Computed values

| formula | symmetry | case | theory | remark | result | measured |
|---|---|---|---|---|---|---|
| Li2ZnSnS4 | Pmn2_1, No. 31 | - | DD-RSH-CAM with spin-orbit coupling | - | calculated E_gap 3.84 eV | Li2ZnSnS4 (Pc): band gap = 2.87 eV (powder, diffuse reflectance) |
| Ba3Au2Sn3 | Cmcm | (041) surface | GGA-PBEsol | - | work function Φ 2.70 eV | - |
| Ga2BiSb | I-42d | - | Boltzmann equation in r2SCAN+rVV10 | without scattering by electrons | lattice thermal conductivity anisotropy ratio κ_max/κ_min at 300 K (BTE, r2SCAN) 1.16; lowest principal lattice thermal conductivity at 300 K from the phonon Boltzmann equation with r2SCAN force constants 12.31 W/mK; average lattice thermal conductivity at 300 K (r2SCAN+rVV10) 13.64 W/mK | - |
| Sm3Mg2In | P4/mmm, No. 123 | - | r2SCAN meta-GGA | - | B_0 45 GPa | - |
| wolframite InTaO4 | P2/c | - | a fit to the RPA's screening (on r2SCAN's bands) | - | screening wavenumber 1.43 Å⁻¹ | - |
| MgAl | P4/mmm | - | r2SCAN+rVV10 | - | transport spin polarization (negative if minority spins dominate) 0.00 %; root mean square Fermi velocity 13.20 10⁵ m/s; ħω_p (minimum over directions) 8.89 eV; resistivity–mean free path product 7.4 10⁻¹⁶ Ω m²; best-axis resistivity scaling figure of merit ρ_0 × λ 7.1 10⁻¹⁶ Ω m²; ρλ figure of merit along the least favorable axis 8.2 10⁻¹⁶ Ω m² | - |
| HfTa2Se6 | C2/m | - | r2SCAN meta-GGA | - | ΔH_f -1.10 eV atom⁻¹ | - |
| DyNiAl | P-62m | - | r2SCAN meta-GGA | - | D_calc 7.71 g/cm^3; formation energy ΔE_cp relative to the most competing phases 8 meV per atom; electronic DOS g(E_F) 0.77 per eV per atom | - |